Calculated properties

r²SCAN+rVV10 gives Bi<sub>3</sub>Ni (space group Pnma, #62) a mass density of 10.90 g cm⁻³, a decomposition energy ΔE<sub>d</sub> (compound minus competing phases) of 13 meV/atom, an atomization energy per atom of 3.13 eV per atom and an electronic density of states at the Fermi level N(E<sub>F</sub>) of 0.46 per eV per atom. Experimentally, it has a density of 10.9 g/cm³ (single crystal, X-ray density, X-ray diffraction).
r2SCAN predicts that Au<sub>2</sub>Bi<sub>3</sub> (space group P6<sub>3</sub>/mmc, #194) has a volume per atom of 27.5 Å³/atom.
r²SCAN+U+rVV10 predicts that NH<sub>4</sub>FePO<sub>4</sub>·H<sub>2</sub>O (space group Pc, #7) has a bulk modulus K of 55 GPa.
r²SCAN+rVV10 predicts that a (11-20)-oriented CdGa<sub>4</sub>Sb<sub>4</sub>Se surface (space group R3m, #160) has an IP of 4.92 eV.
r2SCAN gives Pr4CuS3 (space group No. 139) an enthalpy of formation of -1.75 eV per atom.
r²SCAN+rVV10 gives Ga2S3 (space group Imm2) an enthalpy of formation of -0.81 eV per atom. When Ga2S3 (Cc) is measured, the formation enthalpy is -516 kJ/mol (298 K, thermochemical tables).
r²SCAN+U+rVV10 predicts that Cu<sub>2</sub>NiO<sub>6</sub>Te (space group Ibca, #73) has an enthalpy of formation of -1.06 eV per atom.
HSE06 predicts that Au<sub>2</sub>CdS<sub>3</sub>SeSi (space group Cm, #8) has a calculated direct band gap of 1.80 eV, a mass density of 6.29 g cm⁻³ and a decomposition energy ΔE<sub>d</sub> (compound minus competing phases) of 154 meV/atom.
HSE06 gives ordered Mg<sub>0.5</sub>Cd<sub>0.5</sub>Se (space group P-4m2, #115) a calculated energy gap of 2.49 eV.
r2SCAN predicts that the (010) surface of LaIr2Ga3 (space group Cmcm) has an E<sub>surf</sub> of 1.14 J/m2.
r2SCAN gives hcp manganese (space group P6<sub>3</sub>/mmc, #194) (non-spin-polarized) a mass density of 8.76 g cm⁻³, an atomization energy per atom of 2.69 eV per atom and an electronic density of states at the Fermi level N(E<sub>F</sub>) of 1.205 per eV per atom. As measured, Mn (I-43m) has a cohesive energy of 2.92 eV per atom (heat of sublimation). As measured, Mn (α, A12, I-43m) has a density of 7.43 g/cm³ (293 K).
HSE06 predicts that strontium hydroxyfluoride (Sr(OH)F) (space group Pmn2<sub>1</sub>, #31) has a calculated energy gap of 6.45 eV.